Calculated properties

DFT-PBEsol predicts that SiGeO4 (I41md, No. 109) has a mean electron effective mass of 0.34 electron masses.

PBE+D3(BJ) gives Ga4TeSe2S (P3m1, No. 156) (-3.6% biaxial strain in the (0001) plane) (remark: without LO-TO splitting) a highest zone-center phonon frequency of 333 cm⁻¹.

SevenNet-0 (machine-learned potential) gives HfZr3N4 (Pm-3m, No. 221) a lowest optical phonon at the zone centre (negative if imaginary) of 50.65 cm⁻¹.

PET-OMAD-S (machine-learned potential) gives ZrMoN2 (P-6m2) a formation energy of -1.12 eV per atom.

PBE+D3(BJ) gives Cs2SeBr6 (cesium hexabromoselenate) (Fm-3m, No. 225) a volume of 34.8 Å³ per atom.

DFT (LDA) predicts that ZnSiN2 (P-6m2) has a density of states within about 0.2 eV of the Fermi level of 0.269 states/eV per atom and a mean Fermi velocity of 5.283 10⁵ m/s.

SevenNet-l3i5 (machine-learned potential) gives BiInO2Se (I4mm, No. 107) a formation energy of -1.01 eV per atom.

DFT (LDA) predicts that PbSi6C5Ge2 (R3m) has a theoretical band gap of 0.00 eV.

DFT-PBEsol gives FeCo2NiB2 (Cm) a theoretical band gap of 0.00 eV.

PET-OMAD-S (machine-learned potential) gives Na2LiF3 (P-3m1, No. 164) (+2% biaxial strain in the (0001) plane) (remark: without LO-TO splitting) a highest zone-center phonon frequency of 466 cm⁻¹.

DFT-PBE predicts that RuAs2 (ruthenium diarsenide) (Pnnm, No. 58) (on the lattice of RuP2) (remark: doubtful: the gap is so narrow that the bands may be inverted) has a hole mass (harmonic mean over directions) of 0.252 m_e.

DFT-PBE gives HfTaC2 (P2/m) (+2.4% uniaxial strain along [100]) a volume of 12.0 Å³ per atom.

DFT-r2SCAN predicts that NaReO4 (sodium perrhenate) (I41/a, No. 88) has a formation energy of -1.98 eV per atom. Measurements on NaReO4 (I41/a) find a formation enthalpy of -249.4 kcal/mol, or -1.803 eV/atom (298 K).

DFT-PBEsol gives LaRe2SiC (Cmcm, No. 63) (remark: doubtful: it includes the strain energy of another functional's geometry) a formation energy of -0.43 eV per atom.

DFT-PBEsol gives monoclinic zirconia (P21/c, No. 14) a lattice constant a of 5.116 Å, a lattice constant b of 5.200 Å, a lattice constant c of 5.284 Å, a density of 5.905 g/cm³, a mean distance to the nearest neighbour of 2.078 Å and a β of the conventional cell of 99.59 °. As measured, it has a = 5.145, b = 5.208 Å (monoclinic (baddeleyite), on the paper's own axes) and a density of 5.69 g/cm³ (baddeleyite).

DFT (LDA) gives GaAlNP (Pmm2, No. 25) (+0.5% uniaxial strain along [100]) (remark: doubtful: it includes the strain energy of another functional's geometry) an energy relative to the unstrained cell of 1.527 meV/atom.

TPSS predicts that Co2RuPd2Si5 (P4mm, No. 99) (remark: doubtful: it includes the strain energy of another functional's geometry) has a formation energy of -0.42 eV per atom.

DFT-PBEsol predicts that Mg2CdZn2O5 (Imm2, No. 44) has a lowest optical phonon at the zone centre (negative if imaginary) of 60.67 cm⁻¹.

bond-order (force field) gives Cd2SeTe (R3m, No. 160) a lowest optical phonon at the zone centre (negative if imaginary) of 56.01 cm⁻¹.

DFT-PBEsol predicts that V2MoSe6 (P42/mnm, No. 136) has a density of states within about 0.4 eV of the Fermi level of 0.745 states/eV per atom, a spin polarisation near the Fermi level of 9.65 % and a largest spin moment on one atom of 0.265 μB.

DFT-PBE predicts that Li2SnF6 (lithium hexafluorostannate) (P-31m, No. 162) has a mean electron effective mass of 0.82 electron masses.

PET-OMat-S (machine-learned potential) predicts that InGa2As2Sb (I-4m2, No. 119) (+1.2% shear strain between [110] and [001]) has an energy relative to the unstrained cell of 0.447 meV/atom and a shear stress of 0.436 GPa.

DFT-PBEsol gives ZnTe (zinc telluride) (F-43m, No. 216) (+1.6% biaxial strain in the (001) plane, other dimensions held) a theoretical smallest direct gap of 1.047 eV. As measured, unstrained ZnTe (cubic, F-43m) has a band gap of 2.26 eV (300 K).

r2SCAN+D3(BJ) gives In2Ge2O7 (Fd-3m) a hole mass (harmonic mean over directions) of 1.869 m_e.

DFT-r2SCAN gives Nb3Si (P42/n, No. 86) (on the lattice of Zr3Si) a mean distance to the nearest neighbour of 2.751 Å and a mean distance from the Nb site to its first shell of neighbours of 3.152 Å.

WC predicts that HfTa2NbN4 (Cmmm, No. 65) (at 6 GPa) has a density of states within about 0.2 eV of the Fermi level of 0.378 states/eV per atom.

DFT-PBEsol predicts that a sheet of W2S3Se (+1% uniaxial strain along a shortest lattice vector) has a lattice constant a of 3.209 Å, a lattice constant b of 5.486 Å, a mean distance to the nearest neighbour of 2.416 Å, a height between the outermost atoms of 3.282 Å, a shortest distance from W to its first shell of neighbours of 2.389 Å and a longest distance from W to its first shell of neighbours of 2.527 Å.

DFT-PBEsol gives Nb2TiO6 (P-3m1, No. 164) a lattice constant a of 3.505 Å, a lattice constant c of 8.304 Å, a density of 6.197 g/cm³ and a mean distance to the nearest neighbour of 2.074 Å.

PET-OMat-S (machine-learned potential) gives Ba3SrSi8 (R32, No. 155) (-0.8% biaxial strain in the (11-20) plane) a volume of 25.1 Å³ per atom.

DFT-PBE predicts that SrLaGaO4 (I4mm) (-1% biaxial strain in the (100) plane) has a volume of 13.6 Å³ per atom.

EAM (force field) predicts that Co10Pd5Ni (Pm, No. 6) has a shear modulus (Hill average) of 51.51 GPa and a Young's modulus (Hill average) of 140.6 GPa.

PBEsol0 predicts that CdHgZn2S4 (P3m1) has a theoretical band gap of 2.18 eV.